## Ga₂Se₃ [C2/m, No. 12]
r2SCAN+D3(BJ) results
a-axis length: 13.48 Å
lattice parameter b: 3.689 Å
unit cell dimension c: 10.17 Å
volumetric mass density: 4.986 g/cm3
average distance from each atom to its closest neighbor: 2.399 Å
β (conventional cell): 97.46 degrees

## tetragonal BaMoO₄, +2.4% [100] uniaxial strain
r2SCAN results
remark: without LO-TO splitting
top zone-centre optical mode: 906 cm^-1
measured: unstrained BaMoO4 (I41/a): highest zone-centre phonon 892 cm⁻¹ (spontaneous Raman)

## SrAgZn₂In [Imm2, No. 44]
r2SCAN+SOC results
volume: 23 Å3/atom

## SrPtCuZn [R3m, No. 160], +2.4% [11̄00] uniaxial strain
PET-OMat-S (machine-learned potential) results
lowest q = 0 optical phonon frequency ν_opt (minus sign if imaginary): 63.14 cm^-1

## spinel MgIn₂Se₄
PBEsol results
birefringence n∥ − n⊥ relative to the optic axis: 0.000

## FrCsAt2 [P4/mmm], +0.8% biaxial strain in the (001) plane
HLE17 results
calculated Eg (direct): 3.927 eV

## BaBiO2Br [I4mm]
r2SCAN results
volumetric mass density: 6.658 g/cm3
average distance from each atom to its closest neighbor: 2.552 Å
a-axis length: 4.070 Å
unit cell dimension c: 13.80 Å
average nearest-neighbor distance at the 20-coordinate Br site: 3.862 Å

## ordered Ba₀.₅Ca₀.₅S [R3̄m, No. 166]
N12-SX results
calculated bandgap: 3.2 eV